DFT results

We ran DFT-PBEsol on Co2Ag (I4/mmm) (remark: without LO-TO splitting) and found that its highest-frequency Γ mode without LO–TO splitting is 268 cm^-1.
We ran DFT-HSE06 on MgCo2B2 (No. 139) (remark: without LO-TO splitting) and found that its highest-frequency Γ mode without LO–TO splitting is 581 cm^-1.
We ran DFT-PBEsol on Hf2MnRh (No. 123) (remark: without LO-TO splitting) and found that its highest-frequency Γ mode without LO–TO splitting is 239 cm^-1.
We ran SOGGA on Mn2CoPb (No. 216) (remark: without LO-TO splitting) and found that its highest-frequency Γ mode without LO–TO splitting is 244 cm^-1.
We ran DFT-PBEsol on K2InGaSb2 (Cm) (remark: without LO-TO splitting) and found that its highest-frequency Γ mode without LO–TO splitting is 186 cm^-1.
When kotulskite (palladium monotelluride) (No. 194) is calculated with SevenNet-0 (machine-learned potential) (remark: without LO-TO splitting), the highest-frequency Γ mode without LO–TO splitting is 101 cm^-1.
When C8H8BrNO2 (No. 4) (under 4 GPa pressure) is calculated with r²SCAN+D3(BJ) (remark: without LO-TO splitting), the highest-frequency Γ mode without LO–TO splitting is 3622 cm^-1.
We ran SevenNet-0 (machine-learned potential) on RuYF6 (No. 166) (remark: without LO-TO splitting) and found that its highest-frequency Γ mode without LO–TO splitting is 544 cm^-1.
When Ga3B2P2Sb3 (No. 119) is calculated with SevenNet-l3i5 (machine-learned potential) (remark: doubtful: it relaxed to a cell whose proportions differ from the given one's by over 8%; without LO-TO splitting), the highest-frequency Γ mode without LO–TO splitting is 598 cm^-1.
When chloranil (C6Cl4O2) (under 1.5 GPa pressure) is calculated with r²SCAN+D3(BJ) (remark: without LO-TO splitting), the highest-frequency Γ mode without LO–TO splitting is 1716 cm^-1. As measured, C6Cl4O2 (P21/c) at ambient pressure has a highest zone-centre phonon of 1690 cm⁻¹ (powder, FTIR absorption).
We ran MACE-MPA-0 (machine-learned potential) on Zr4AsSe5 (C2/m) (remark: without LO-TO splitting) and found that its highest-frequency Γ mode without LO–TO splitting is 230 cm^-1.
We ran SevenNet-0 (machine-learned potential) on SrMnHgGa2 (No. 123) (remark: without LO-TO splitting) and found that its highest-frequency Γ mode without LO–TO splitting is 250 cm^-1.
We ran PET-OMat-S (machine-learned potential) on Y2WCo2 (No. 71) (remark: without LO-TO splitting) and found that its highest-frequency Γ mode without LO–TO splitting is 228 cm^-1.
We ran DFT-PBEsol on TaW2Ti4Nb2 (No. 12) (remark: without LO-TO splitting) and found that its highest-frequency Γ mode without LO–TO splitting is 244 cm^-1.
When TaNbCo2 (No. 11) is calculated with MACE-MPA-0 (machine-learned potential) (remark: without LO-TO splitting), the highest-frequency Γ mode without LO–TO splitting is 213 cm^-1.
We ran MACE-MPA-0 (machine-learned potential) on Sc3Ni2Ag (No. 123) (remark: without LO-TO splitting) and found that its highest-frequency Γ mode without LO–TO splitting is 223 cm^-1.